{"formula": "Mo2ZrHfSi2", "sg": "Pmc2_1", "case": "(001) plane strained biaxially by -1.6%", "xc": "PBEsol", "density of states within about 0.4 eV of the Fermi level [states/eV per atom]": 0.453, "energy relative to the unstrained cell [meV/atom]": 9.286, "mean in-plane stress, positive in tension [GPa]": -5.677}
{"formula": "Al2NAs", "sg": "R3m", "case": "on the lattice of Al2NP", "xc": "r2SCAN+rVV10", "calculated band gap [eV]": 0.0}
{"formula": "ZrAg2BaTe4", "sg": "Cmm2", "xc": "PET-OMAD-S (machine-learned potential)", "formation energy [eV per atom]": -0.7}
{"formula": "GaInSb2", "sg": "P3m1", "xc": "PBEsol+D3", "bulk modulus [GPa]": 49}
{"formula": "Al2GaInN4", "sg": "I-4", "case": "uniaxially strained by +2.4% along [100], zero transverse strain", "xc": "r2SCAN+D3(BJ)-ATM", "energy relative to the unstrained cell [meV/atom]": 5.678, "uniaxial stress, positive in tension [GPa]": 6.438}
{"formula": "Bi6TeSe5", "sg": "P3m1", "xc": "PBE+D3(BJ)", "lattice constant a [Å]": 4.253, "lattice constant c [Å]": 22.86, "density [g/cm³]": 8.237, "mean distance to the nearest neighbour [Å]": 2.966, "shortest distance from Te to its first shell of neighbours [Å]": 3.052, "longest distance from Te to its first shell of neighbours [Å]": 3.052}
{"formula": "high cristobalite (silica)", "case": "uniaxial strain ε = +3.6% along [001]", "xc": "r2SCAN", "electron effective mass [electron masses]": 0.60, "measured": "SiO2 (amorphous): electron mass = 0.5 m_e (film, tunnelling effective mass, thermally grown thin oxide, Fowler-Nordheim tunnelling)"}
{"formula": "TaHf3S3Se5", "case": "2D sheet", "xc": "revPBE", "work function [eV]": 4.9}
{"formula": "Pb2STe", "sg": "P4/mmm", "xc": "HSEsol", "calculated band gap [eV]": 0.5}
{"formula": "CuAu-type GaInP2", "case": "ε_biax = +2% in the (001) plane, all other strains zero", "xc": "PBE", "mean distance to the nearest neighbour [Å]": 2.483, "shortest distance from P to its first shell of neighbours [Å]": 2.450, "longest distance from P to its first shell of neighbours [Å]": 2.584}
{"formula": "Al2InN3", "sg": "P6_3mc", "xc": "AM05", "hole mass (harmonic mean over directions) [m_e]": 0.739}
{"formula": "Ti3AlN", "sg": "Pm-3m", "case": "+1% uniaxial strain along [110]", "xc": "PBEsol", "lowest optical phonon at the zone centre (negative if imaginary) [cm⁻¹]": 177.0}
{"formula": "CoNiCu2", "sg": "P4mm", "case": "-2.4% biaxial strain in the (001) plane", "xc": "LDA", "strain normal to the (001) plane [%]": 3.112}
{"formula": "Na6Se5O", "sg": "P3", "xc": "MACE-MPA-0 (machine-learned potential)", "remark": "doubtful", "lowest optical phonon at the zone centre (negative if imaginary) [cm⁻¹]": 40.26}
{"formula": "PdNi3", "sg": "P-6m2", "xc": "WC", "density of states within about 0.2 eV of the Fermi level [states/eV per atom]": 2.116, "mean Fermi velocity [10⁵ m/s]": 1.877, "spin polarisation near the Fermi level [%]": -81.15, "largest spin moment on one atom [μB]": 0.763}
{"formula": "NiSiAs", "sg": "F-43m", "xc": "PBE", "formation energy [eV per atom]": -0.1}
{"formula": "3C-silicon carbide", "sg": "F-43m", "case": "uniaxially strained by +3% along [110], zero transverse strain", "xc": "SevenNet-l3i5 (machine-learned potential)", "lowest optical phonon at the zone centre (negative if imaginary) [cm⁻¹]": 650.1}
{"formula": "wurtzite zinc sulphide", "sg": "P6_3mc", "case": "(0001) plane strained biaxially by +1%", "xc": "PBE", "remark": "without LO-TO splitting", "highest zone-center phonon [cm⁻¹]": 319, "measured": "unstrained ZnS (F-43m): highest zone-centre phonon = 276.9 cm⁻¹ (inelastic neutron scattering at room temperature)"}
{"formula": "In", "sg": "Im-3m", "xc": "WC", "calculated band gap [eV]": 0.0, "measured": "In (phase not stated): band gap = 0 eV (a metal, no gap)"}
{"formula": "Ta", "sg": "Im-3m", "xc": "LDA", "density of states within about 0.2 eV of the Fermi level [states/eV per atom]": 1.290, "mean Fermi velocity [10⁵ m/s]": 6.328, "shear modulus (Hill average) [GPa]": 75.65, "Young's modulus (Hill average) [GPa]": 203.9, "elastic constant C11 [GPa]": 315.1, "elastic constant C12 [GPa]": 176.5, "measured": "shear modulus = 69.3 GPa (ultrasonic interferometry at room temperature), Young's modulus = 188 GPa (polycrystal, powder metallurgy, read from smoothed curve), C11 = 267 GPa (bcc), C12 = 154.46 GPa (cubic, single crystal, 298 K)"}
{"formula": "Al2SbBi", "sg": "P-4m2", "xc": "SevenNet-l3i5 (machine-learned potential)", "volume [Å³ per atom]": 32}
{"formula": "SnSi2C3", "sg": "Cmc2_1", "xc": "GW (G0W0 from PBE)", "calculated smallest direct gap [eV]": 3.224}
{"formula": "Li2GaAlO4", "sg": "C2/m", "xc": "LDA", "remark": "doubtful", "hole mass (harmonic mean over directions) [m_e]": 1.148}
{"formula": "MnCu3", "sg": "Pmmm", "case": "(001) plane strained biaxially by -1.5%", "xc": "PBEsol", "lattice constant a [Å]": 2.467, "lattice constant b [Å]": 3.620, "lattice constant c [Å]": 5.177, "density [g/cm³]": 8.818, "mean distance to the nearest neighbour [Å]": 2.467, "shortest distance from Mn to its first shell of neighbours [Å]": 2.467}